revPBE gives FeO [I-4m2, No. 119] (at 4.5 GPa) a magnetic moment of 0.00 Bohr magnetons per atom.
BLYP predicts that FeCoPdNi [Pmmm, No. 47] (-3% uniaxial strain along [010]) has a magnetic moment of 1.37 Bohr magnetons per atom. Measurements on unstrained Fe0.25Co0.25Ni0.25Pd0.25 (alloy, Fm-3m) find a saturation moment per atom of 1.478 μB (magnetization isotherm at 50 K).
DFT (PBEsol) gives RuCu2 [Fm-3m, No. 225] (on the lattice of CoCu2) a magnetic moment of 0.55 Bohr magnetons per atom.
DFT (PBEsol) gives Mn2Re2O7 [Fd-3m, No. 227] a magnetic moment of 0.91 Bohr magnetons per atom.
PBE+U gives Ag6CoO4 [P63mc, No. 186] a magnetic moment of 0.28 Bohr magnetons per atom.
LAK predicts that VAlO3 [R-3, No. 148] (-3% biaxial strain in the (0001) plane) has a magnetic moment of 0.40 Bohr magnetons per atom.
DFT (PBEsol) predicts that MnFe3Pt2Pd2 [Pmmm] (+2.4% uniaxial strain along [100], other dimensions held) has a magnetic moment of 1.69 Bohr magnetons per atom.
WC predicts that MnCoPdNi [Pmm2] has a magnetic moment of 1.57 Bohr magnetons per atom.
DFT (PBEsol) predicts that KFeF3 [P4/mmm] (+3% shear strain between [001] and [110]) has a magnetic moment of 0.00 Bohr magnetons per atom.
DFT (PBE) gives Sr2CoTeO6 [I4/m] a magnetic moment of 0.31 Bohr magnetons per atom.
DFT (PBEsol) predicts that TiAl3O6 [R3, No. 146] has a magnetic moment of 0.10 Bohr magnetons per atom.
DFT (PBE) predicts that Mn6PtNi5 [P2/m, No. 10] (-2.4% biaxial strain in the (010) plane) has a magnetic moment of 2.19 Bohr magnetons per atom.
r2SCAN meta-GGA gives BaSb2Cr2O8 [R-3, No. 148] a magnetic moment of 0.46 Bohr magnetons per atom.
DFT (PBEsol) predicts that NbW3CrN5 [P3m1, No. 156] (-1% biaxial strain in the (0001) plane) has a magnetic moment of 0.05 Bohr magnetons per atom.
RPBE gives Ti3MoRuCo [P4mm, No. 99] (-0.5% biaxial strain in the (001) plane) a magnetic moment of 0.06 Bohr magnetons per atom.
DFT (PBE) gives LaPdFeGe2 [F222] (-0.8% biaxial strain in the (001) plane) a magnetic moment of 0.00 Bohr magnetons per atom.
SCAN gives MnFe4 [I4/mmm, No. 139] (-2% biaxial strain in the (001) plane) a magnetic moment of 2.55 Bohr magnetons per atom.
PBE+U gives Cs4CaCo3F12 [P1, No. 1] a magnetic moment of 0.15 Bohr magnetons per atom.
AM05 gives HfTi2VS8 [P2, No. 3] a magnetic moment of 0.08 Bohr magnetons per atom.
DFT (PBEsol) gives DyAlO3 [R-3c, No. 167] a magnetic moment of 1.00 Bohr magnetons per atom.
PBE+U predicts that Ba3MnIrO6 [R-3c, No. 167] has a magnetic moment of 0.36 Bohr magnetons per atom.
DFT (PBE) predicts that CoCu [P63/mmc, No. 194] has a magnetic moment of 0.78 Bohr magnetons per atom.
PBE+U gives Sr2Ni2GeO7 [P21] a magnetic moment of 0.00 Bohr magnetons per atom.
r2SCAN meta-GGA predicts that Li4Nb3Mn3Te2O16 [Cm] (+2.4% uniaxial strain along [010]) (remark: not the ground state) has a magnetic moment of 0.50 Bohr magnetons per atom.